Simulation summary

Compound & Symmetry & System & Method & Remark & Result & expt. \\
\hline
BiInCu & I4mm, #107 & - & rev-vdW-DF2 & doubtful & DOS within ~0.2 eV of E$_F$ 0.407 states/eV per atom; Fermi-surface average of v$_F$ 8.586 10⁵ m/s & - \\
Sn$_2$AuCo & P-3m1, #164 & using the CoCuSn$_2$ cell parameters & AM05+SOC & - & DOS within ~0.2 eV of E$_F$ 0.487 states/eV per atom; Fermi-surface average of v$_F$ 6.813 10⁵ m/s & - \\
Ga$_2$AsSb & R3m, #160 & - & r²SCAN+rVV10 & - & DOS within ~0.2 eV of E$_F$ 0.015 states/eV per atom & - \\
AgW & Pm-3m, #221 & - & DFT-PBEsol & - & DOS within ~0.2 eV of E$_F$ 1.213 states/eV per atom; Fermi-surface average of v$_F$ 3.853 10⁵ m/s & - \\
copper(II) sulfide & Fm-3m, #225 & - & DFT-PBEsol & - & DOS within ~0.2 eV of E$_F$ 0.499 states/eV per atom; Fermi-surface average of v$_F$ 7.894 10⁵ m/s; relative total energy (P42/mmc phase taken as zero) 1.15 meV/atom & - \\
Co3PdB2 & Fmm2 & - & DFT (LDA) & - & DOS within ~0.2 eV of E$_F$ 1.198 states/eV per atom; electron spin polarization in an energy window around E$_F$ -52.41 %; max. atomic spin moment m$_s$ 0.772 μ_B & - \\
FeMnLa$_2$O$_6$ & R-3, #148 & +1% uniaxial deformation along [0001] & DFT (LDA) & not the ground state & DOS within ~0.2 eV of E$_F$ 0.292 states/eV per atom; electron spin polarization in an energy window around E$_F$ -100 %; max. atomic spin moment m$_s$ 3.779 μ_B & - \\
marcasite-type nickel diantimonide & - & - & DFT (LDA) & - & DOS within ~0.2 eV of E$_F$ 0.421 states/eV per atom & - \\
AlPSe$_2$Te$_2$ & - & 2D form & DFT-PBEsol & - & DOS within ~0.2 eV of E$_F$ 0.396 states/eV per atom & - \\
hcp Ni & P63/mmc & - & DFT (LDA) & - & DOS within ~0.2 eV of E$_F$ 1.989 states/eV per atom; electron spin polarization in an energy window around E$_F$ -81.84 %; max. atomic spin moment m$_s$ 0.641 μ_B & Ni (Fm-3m): ordered moment 0.62 μB (for Ni, neutron scattering) \\
PdNi3SiGe3 & Pm & - & DFT (LDA) & - & DOS within ~0.2 eV of E$_F$ 0.308 states/eV per atom & - \\
VWN2 & Pmn21 & - & rev-vdW-DF2 & - & DOS within ~0.2 eV of E$_F$ 0.698 states/eV per atom & - \\
D022 Pd$_3$V & I4/mmm, #139 & - & DFT-PBEsol & - & DOS within ~0.2 eV of E$_F$ 0.836 states/eV per atom; Fermi-surface average of v$_F$ 2.902 10⁵ m/s; electron spin polarization in an energy window around E$_F$ 20.81 %; max. atomic spin moment m$_s$ 0.343 μ_B & - \\
FeTiCa$_2$O$_6$ & P4/mmm, #123 & - & r²SCAN+rVV10 & - & DOS within ~0.2 eV of E$_F$ 0.252 states/eV per atom; electron spin polarization in an energy window around E$_F$ -70.13 %; max. atomic spin moment m$_s$ 2.438 μ_B & - \\
Ga$_2$S$_2$Te & I4/mmm, #139 & - & LAK & - & DOS within ~0.2 eV of E$_F$ 0.662 states/eV per atom & - \\
cubic perovskite NbBaO$_3$ & Pm-3m, #221 & -2% isotropic strain within the (001) plane & AM05 & - & DOS within ~0.2 eV of E$_F$ 0.233 states/eV per atom & - \\